HfTe2 in P-3m1, #164 was studied in optB88-vdW, where its density of states within about 0.2 eV of the Fermi level equals 0.240 states/eV per atom and its mean Fermi velocity equals 4.160 10⁵ m/s. W4VGeSi9 in I4mm, #107 was studied in GGA-PBE, where its density of states within about 0.4 eV of the Fermi level equals 0.225 states/eV per atom. cubic BaTiO3 in Pm-3m was studied in GGA-PBE (remark: doubtful: it includes the strain energy of another functional's geometry), where its energy relative to the Amm2 structure equals 12.94 meV/atom. When Zn (P63/mmc) is measured, the volume is 15.21 Å³/atom (diffraction). Within GGA-PBEsol, hcp Zn in P63/mmc, #194 is found to have a volume of 14.0 Å³/atom. Cs2HgBiF6 in Fm-3m was studied in GGA-PBEsol, where its lattice constant a equals 9.568 Å, its density equals 5.986 g/cm³, its mean distance to the nearest neighbour equals 2.500 Å, its shortest distance from Cs to its first shell of neighbours equals 3.386 Å and its longest distance from Cs to its first shell of neighbours equals 3.386 Å. PbSi5C6 in P3m1 was studied in DFT-LDA (remark: doubtful: it includes the strain energy of another functional's geometry), where its formation energy equals 0.18 eV/atom. Sn2ZrBaO7 in Imma, #74 was studied in GGA-PBEsol, where its electron effective mass equals 0.33 m_e. PbYPI2 in P-6m2, #187 (at p = 2 GPa) was studied in PBE+D3(BJ), where its lowest optical phonon at the zone centre (negative if imaginary) equals -131.4 cm⁻¹. Ta3HfSi4 in Pmm2, #25 (at p = 10 GPa) was studied in GGA-PBEsol, where its density of states within about 0.2 eV of the Fermi level equals 0.405 states/eV per atom. antifluorite Be2Si ((001) biaxial strain, ε∥ = +1%, ε⊥ = 0) was studied in r2SCAN meta-GGA, where its computed band gap equals 0.00 eV. AlB2N3 in Cm, #8 ((001) in-plane biaxial strain of +1.2%) was studied in MS2, where its hole mass (harmonic mean over directions) equals 1.079 m_e. ordered Sr0.5Ca0.5ZrO3 in P4mm, #99 was studied in rigid-ion Morse (force field) (remark: doubtful), where its bulk modulus equals 184 GPa. In the lab, unstrained CdF2 (Fm-3m) shows a band gap of 8.0 eV (approximate). fluorite CdF2 (-3% strain applied along the [110] axis) was studied in r2SCAN meta-GGA, where its computed band gap equals 3.65 eV. Within DFT-LDA, AgInSn in P3m1 is found to have a density of states within about 0.2 eV of the Fermi level of 0.411 states/eV per atom and a mean Fermi velocity of 10.02 10⁵ m/s. Within DFT-LDA, AlMn in Pm-3m, #221 (remark: not the ground state) is found to have a magnetic moment of 0.00 μB/atom. Measurements on unstrained GaN (wurtzite, P63mc) find a static permittivity of 8.9 (298 K). Within GGA-PBE, GaN (+1% strain applied along the [1-100] axis) is found to have a static dielectric constant of 11.0. A 2D sheet of CeTe3 (ε_biax = +2% in plane) was studied in r2SCAN+rVV10, where its largest spin moment on one atom equals 0.831 μB. A sheet of WMoTe4 (-1.6% biaxial strain in its plane) was studied in r2SCAN meta-GGA, where its computed band gap equals 1.26 eV. Within PET-OMAD-S (machine-learned potential), GaInNSb in Pmm2, #25 is found to have a shear modulus (Hill average) of 17.43 GPa, a Young's modulus (Hill average) of 48.16 GPa, a Poisson's ratio (Hill average) of 0.382, a longitudinal speed of sound in a polycrystal of 3.787 km/s, a transverse speed of sound in a polycrystal of 1.657 km/s and an elastic Debye temperature of 202.1 K. Within GGA-PBEsol, ScInGa2O6 in Cm (+3% biaxial strain in the (001) plane, other dimensions held) is found to have a mean in-plane stress, positive in tension of 8.884 GPa. Within PET-OMAD-S (machine-learned potential), Al2GaN3 in P-3m1, #164 ((10-10) in-plane biaxial strain of +3.6%) is found to have an energy relative to the unstrained cell of 37.33 meV/atom and a mean in-plane stress, positive in tension of 17.48 GPa. Sn2Co3PtSi2 in Pm, #6 was studied in DFT-LDA (remark: doubtful: it includes the strain energy of another functional's geometry), where its formation energy equals -0.31 eV/atom. Within HSE06@PBE, PdCs2C2 in P-3m1, #164 (at p = 1 GPa) is found to have a computed smallest direct gap of 2.819 eV. Hg3SeTe2 in I-4m2 was studied in MACE-MPA-0 (machine-learned potential), where its volume equals 35.1 Å³/atom. Within PBE+D3, ordered ZnTe0.5S0.25Se0.25 in Amm2, #38 is found to have an electron effective mass of 0.11 m_e. MnGeS2 in C2/m, #12 ((001) biaxial strain, ε∥ = -1.5%, ε⊥ = 0) was studied in WC, where its largest spin moment on one atom equals 4.093 μB. Ni3Pd3Si2 in Pmmm, #47 was studied in rSCAN (remark: doubtful), where its density of states within about 0.2 eV of the Fermi level equals 0.387 states/eV per atom. Within r2SCAN meta-GGA, TaOSe in Pmn21 is found to have a density of states within about 0.2 eV of the Fermi level of 0.499 states/eV per atom. SnHfSi2O8 in Pm, #6 ((001) in-plane biaxial strain of +2%) was studied in GGA-PBEsol, where its electron effective mass equals 0.41 m_e. willemite-II Si3N4 in I-43d (-4.5% biaxial strain in the (110) plane) was studied in GFN1-xTB (tight binding), where its energy relative to the unstrained cell equals 56.97 meV/atom and its mean in-plane stress, positive in tension equals -20.26 GPa. CeO in R3m, #160 (at p = 6 GPa) was studied in GGA-PBEsol (remark: not the ground state), where its change in volume equals -5.546 %. Within PET-OMAD-S (machine-learned potential), stannite CdCu2SiTe4 in I-42m, #121 is found to have a formation energy of -0.12 eV/atom.